Computed values

Compound; Space group; System; experiment; Method; Remark; Result
orthorhombic Ge2H2Si5(100) surface; Cmcm, orthorhombic; -; -; r²SCAN+D4; -; γ_surf 0.10 J m-2
CdZn4Te4S; Imm2; -; -; DD-RSH-CAM with spin-orbit coupling; -; calculated VBM–CBM gap 2.21 eV
trigonal magnesium tin tantalum sulfide MgSnTaS6(21-30) surface; P312, trigonal; -; -; r2SCAN meta-GGA; perhaps lowered by a distortion; γ_surf 0.10 J m-2
rhombohedral CuPF6 (copper(I) hexafluorophosphate); R-3, rhombohedral; -; -; r²SCAN+rVV10; -; volume per atom 11.1 Å^3/atom
monoclinic tin tantalum oxide SnTa2O6; C2, monoclinic; -; SnTa2O6 (Cc): volume 12.85 Å³/atom (diffraction); r2SCAN meta-GGA; -; volume per atom 14.7 Å^3/atom
orthorhombic MgTiPt2 intermetallic; Pmmn, orthorhombic; (102) face; -; r2SCAN meta-GGA; -; γ_surf 1.65 J m-2
rhombohedral Al4B6O15; R3, rhombohedral; -; -; a fit to the RPA's screening (on r²SCAN's bands); -; inverse range of the dielectric screening 1.44 Å⁻¹
triclinic Cs2Ge5La4Se7Y2; P1, triclinic; -; -; r2SCAN meta-GGA; -; net magnetic moment μ 0.00 μ_B/atom
Ca2ZrO4; Pbam; -; -; r2SCAN meta-GGA; -; minimum swap energy ΔE_swap over pairs of unlike atoms 1.19 eV
tetragonal AlBaLa2NO4; I4/mcm, tetragonal; -; -; r²SCAN+rVV10; -; formation energy per atom -3.02 eV per atom
monoclinic Zr2CuZn2Al intermetallic; C2/m, monoclinic; -; -; DFT (PBEsol); -; average energy of a set of vacancies 1.88 eV
hexagonal rubidium lutetium bismuth oxide Rb4Lu3BiO8; P63/mmc, hexagonal; -; -; r²SCAN+rVV10; -; "volumetric mass density 7.51 g/cm^3; energy relative to competing phases 28 meV per atom; E_coh per atom 5.23 eV per atom"